| compound | space group | system | method | remark | result | experiment |
|---|---|---|---|---|---|---|
| Y₆Ge₂As₃Se | P1̄ | point defect As_{Ge}⁰, 36-atom cell | LDA | - | DOS within ~0.4 eV of E_F 0.327 states/eV per atom | - |
| PdPt2NiGe2 | P3m1 | Cu substituting for Pt (next to 4 Ge, 3 Pd and 3 Pt), 1 in 12 | r2SCAN+SOC | - | DOS within ~0.4 eV of E_F 0.339 states/eV per atom | - |
| NiAgCu₂In₈ | C222 | point defect Cd_{Cu} (next to 8 In and 2 Ni), 1 in 6 | r2SCAN | - | cell parameter a 5.362 Å; length of lattice vector b 9.523 Å; cell parameter along the c axis 9.539 Å; mean dopant-site bond length (CN = 10) 2.898 Å; relative change in volume per atom 1.985 % | - |
| Hf₃TiS₂Se₆ | P3m1 | point defect V_{Hf}⁰ (site 1 of 3), 48-atom cell | HSE06+D3(BJ) | doubtful: the moment doesn't fit the electron count, so bands are partly filled on this k-mesh | computed gap between the highest occupied and lowest unoccupied levels 0.000 eV; net spin magnetisation per cell 1.498 Bohr magnetons; maximum site-projected spin moment 0.307 Bohr magnetons | - |
| double perovskite Ba₂CoWO₆ | - | point defect Sb_{Co}, 1 in 4 | PBEsol | - | DOS within ~0.4 eV of E_F 0.257 states/eV per atom; spin polarisation near the Fermi level -86.63 %; net spin magnetisation per cell 7.602 Bohr magnetons; maximum site-projected spin moment 2.389 Bohr magnetons | - |
| Au₄Ag₃Bi | Pmma | point defect Au_{Ag}⁰ (site 1 of 3), 32-atom cell, from the pure elements | MACE-MPA-0 (machine-learned potential) | - | formation enthalpy 0.06 eV | - |
| β-MgMoO4 | C2/m | V substituting for Mo (site 2 of 2), 1 in 4 | PBEsol | - | computed largest energy gap near the Fermi level 3.223 eV; computed gap between the highest occupied and lowest unoccupied levels 0.045 eV | MgMoO4 (C2/m): optical gap = 4.97 eV (the energy at which the edge's Urbach tails converge, from 100 to 500 K, by optical absorption, on a single crystal) |
| HfZr₃N | Pm3̄m | point defect V_{Hf}⁰, 40-atom cell | r2SCAN | - | DOS within ~0.4 eV of E_F 0.788 states/eV per atom | - |